r²SCAN predicts that Hf2MoZn2 (Cmmm, No. 65) has a unscreened plasma energy of free electrons of 4.52 eV, a least unscreened plasma energy over polarisations of 2.60 eV, a lowest plasmon of 16.15 eV, a sunlight absorbed by an opaque piece of 46 %, a daylight through a 10 nm film of 31 % and a width of hyperbolic range of 0.00 eV. r²SCAN+rVV10 gives Fr3Rb(TeO3)2 (P-3m1) an energy of formation of -1.63 eV/atom. r²SCAN predicts that Fe5NiPt4 (Pmmm) has a nearest neighbours (Fe–Fe) of 2.42 Å, a nearest neighbours (Fe–Ni) of 2.58 Å, a nearest neighbours (Ni–Pt) of 2.58 Å and a nearest neighbours (Fe–Pt) of 2.67 Å. r²SCAN gives ScAgGa4 (Immm) a resistivity times mean free path along worst axis of 17.8 ×10⁻¹⁶ Ω m². r²SCAN gives NbNiZn (Pmma, No. 51) a resistivity times mean free path along worst axis of 56.0 ×10⁻¹⁶ Ω m². r²SCAN+rVV10 gives BaLu2Te4 (Pnma, No. 62) a distance to the next valence band of 0.12 eV. r²SCAN gives Ba3Pt8In (R3m) a field gradient Vzz (In) of -1.07 ×10²¹ V/m², a field gradient's asymmetry (In) of 0.00, a quadrupole coupling size (In) of 19.9 MHz and a highest NQR line (In) of 3.32 MHz. r²SCAN+rVV10 gives Cs2Na2P2Se6 (C2/m, No. 12) an energy above hull of 50 meV/atom, a cohesive energy of 3.14 eV/atom and a density of 3.57 g/cm³. r²SCAN predicts that AcCdF8Na2 (Pmmm, No. 47) has an energy of formation of -3.05 eV/atom. HSE predicts that F6TiZn (Fm-3m, No. 225) has a calculated band gap of 6.68 eV. r²SCAN predicts that SbZr8 (I4/mmm, No. 139) has an electrons outside the atoms per formula unit of 0.04. r²SCAN predicts that Sn-119 Moessbauer spectrometry of Ba2Cu4Sb3Sn (P-4m2, No. 115) has an isomer shift against CaSnO3 or SnO2 (Sn) of 2.33 mm/s, a quadrupole splitting (Sn) of 2.20 mm/s, a field gradient Vzz (Sn) of -26.6 ×10²¹ V/m² and a field gradient's asymmetry (Sn) of 0.00. r²SCAN predicts that PdRu2Sc8 (Imm2, No. 44) has an energy of formation of -0.43 eV/atom. r²SCAN predicts that Ba2InO6Pa (Fm-3m, No. 225) has a field gradient Vzz (Ba) of 0.00 ×10²¹ V/m², a field gradient Vzz (In) of 0.00 ×10²¹ V/m², a field gradient Vzz (Pa) of 0.00 ×10²¹ V/m², a field gradient Vzz (O) of 1.60 ×10²¹ V/m², a field gradient's asymmetry (O) of 0.00 and a quadrupole coupling size (O) of 0.991 MHz. r²SCAN predicts that Mn2PPd8 (Immm, No. 71) has a resistivity times mean free path along worst axis of 32.9 ×10⁻¹⁶ Ω m². r²SCAN+rVV10 predicts that C13H13NOS (P21) has a mean Bader charge (C) of 0.12 e, a mean Bader charge (H) of 0.07 e, a mean Bader charge (O) of -1.24 e, a mean Bader charge (N) of -1.30 e and a mean Bader charge (S) of 0.09 e. r²SCAN predicts that SmPdIn (P-62m) (remark: 4f levels left out) has a calculated band gap of 0.00 eV. r²SCAN predicts that Sc3Pt3Al2 (P63/mcm) has a reflectance (450 nm) of 45 %, a reflectance (550 nm) of 49 %, a reflectance (633 nm) of 53 % and a reflectance (650 nm) of 54 %. r²SCAN predicts that K3NaH4 (Cmmm) has a nearest neighbours (Na–H) of 2.59 Å and a nearest neighbours (K–H) of 2.73 Å. r²SCAN gives Zr5Co2In4 (Pbam) a mean Bader basin volume (Zr) of 16.5 Å³, a mean Bader basin volume (Co) of 18.5 Å³ and a mean Bader basin volume (In) of 24.5 Å³. r²SCAN predicts that GeSb3Zr5 (P63/mcm, No. 193) has an electrons per atom (filled shells, Sb 5s) of 1.5, a band centre from the Fermi level (filled shells, Sb 5s) of -10.57 eV, an electrons per atom (filled shells, Sb 5p) of 3.5 and a band centre from the Fermi level (filled shells, Sb 5p) of -4.01 eV. r²SCAN+rVV10 shifted to the HSE06 gap gives Cl2F2SnTl2 (I4/mmm, No. 139) a calculated onset above band gap of 0.33 eV, an onset of direct absorption at 10 per μm of 2.83 eV, a direct absorption at 589 nm of 0.00 per μm and an efficiency of an ideal solar cell 0.5 μm thick by direct absorption of 7.9 %. r²SCAN+rVV10 gives Bi(TeO3)I (P21/c) a volume of 20.8 Å³/atom. In the lab, Bi(TeO3)I (P4/nmm) shows a volume of 19.68 Å³/atom (293 K, diffraction). r²SCAN predicts that Ti8GaC4 (I4/m) has a shear modulus of 71.7 GPa, a Young's modulus of 186 GPa, a Poisson ratio of 0.30, a density of 4.80 g/cm³, a hydrostatic bulk modulus of 152 GPa and a universal anisotropy index of 4.2.